- CdN2Si in I-42d, -1.5% biaxial strain parallel to (001): vdW-DF2 energy relative to the unstrained cell 3.796 meV/atom, mean in-plane stress, positive in tension -3.195 GPa
- Fe2Nb9Ru in C2/m, +2% biaxial strain parallel to (001): DFT-HSE06 volume 16 Å³ per atom
- V2AuCu in P4mm: DFT-PBEsol density of states within about 0.2 eV of the Fermi level 1.225 states/eV per atom, mean Fermi velocity 2.299 10⁵ m/s, shear modulus (Hill average) 49.36 GPa, Young's modulus (Hill average) 136.3 GPa, elastic constant C11 220.0 GPa, elastic constant C12 201.6 GPa
- GeSb2Te4 in R3m, +1% biaxial strain in the (0001) plane: r²SCAN+rVV10 strain normal to the (0001) plane -0.854 %
- HfI6K2 in R-3: r²SCAN+D3(BJ) volume 41 Å³ per atom
- BaTe in Pm-3m: DFT-HSE06 lattice constant a 4.226 Å, density 5.829 g/cm³, mean distance to the nearest neighbour 3.660 Å [measured: BaTe (phase not stated): density = 5.13 g/cm³ (cubic)]
- AuI4In in I-4: DFT-PBEsol bulk modulus 8 GPa
- Sn3BiSbSe6 in P312: DFT-PBEsol volume 28 Å³ per atom
- Al6RuSi2 in P-62m: DFT-r2SCAN volume 16 Å³ per atom
- Ba2RuAlO6 in Fm-3m: DFT-HSE06 (remark: not the ground state) energy of formation -2.3 eV per atom
- BCo2GeLu in I4mm, using the LaCo2BGe cell parameters: MS2 density of states within about 0.2 eV of the Fermi level 0.527 states/eV per atom
- As2B2GaSb in P3m1: DFT-PBEsol (remark: without LO-TO splitting) top optical phonon 651 cm⁻¹
- Fe6Ga2C in P4/mmm: DFT-HSE06 net moment 1.8 μB per atom
- CsCl-type InRh: MACE-MPA-0 (machine-learned potential) (remark: without LO-TO splitting) top optical phonon 160 cm⁻¹
- Sc6Si2GeSe3 in C2/m: SG4 density of states within about 0.4 eV of the Fermi level 0.309 states/eV per atom, energy of mixing from Sc2GeSe and Sc2SiSe in the R-3m structure -0.036 meV/atom
- BeCdSeTe3Zn2 in Pm, pressurized to 8 GPa: DFT-r2SCAN (remark: without LO-TO splitting) top optical phonon 529 cm⁻¹
- InSiTe2S in C2, at 1 GPa: HSE06+D3(BJ) volume 26 Å³ per atom
- AsCdScSe in R3m: DFT-r2SCAN (remark: doubtful) hole mass (harmonic mean over directions) 1.731 m_e
- AlGa2InN6Sc2 in Pm: SevenNet-l3i5 (machine-learned potential) volume 11 Å³ per atom
- RuSi2Zr2 in Immm: PBEsol+DMFT largest lasting moment of a d shell in the paramagnet 0.069 μB, largest instantaneous moment of a d shell 1.476 μB, mass enhancement of the quasiparticles 1.046
- CsLi2RbS2 in P4mm: DFT-PBEsol bulk modulus 23 GPa
- Nb3CrRu4 in Im-3m: DFT-PBEsol lowest optical phonon at the zone centre (negative if imaginary) -34.27 cm⁻¹
- BiHS2 in C2/m: rVV10 calculated band gap 1.2 eV
- Cu3In4 in Cmmm, on the lattice of Rh3In4: OFR2 calculated band gap 0.0 eV
- CGeSc2 in R3m: DFT-HSE06 volume 17 Å³ per atom
- InN4Sc3 in Pm-3m, pressurized to 7.5 GPa: HSE12s calculated smallest direct gap 1.933 eV
- Be3HgTe4 in P-43m: DFT-r2SCAN volume 26 Å³ per atom
- Ca2Sb2Sr in P-3m1: DFT-PBEsol volume 35 Å³ per atom
- t-LaO4V: vdW-DF2 volume 16 Å³ per atom [measured: LaO4V (P21/c): volume = 13.90 Å³/atom (293 K, diffraction)]
- Ba2STe in R-3m: DFT-PBEsol bulk modulus 38 GPa
- C4Hf3W in Pm-3m: DFT-PBEsol volume 12 Å³ per atom
- BaO6Sb2 in Pbam: N12 hole mass (harmonic mean over directions) 1.556 m_e, shear modulus (Hill average) 78.01 GPa, Young's modulus (Hill average) 196.2 GPa, Poisson's ratio (Hill average) 0.258, longitudinal speed of sound in a polycrystal 6.041 km/s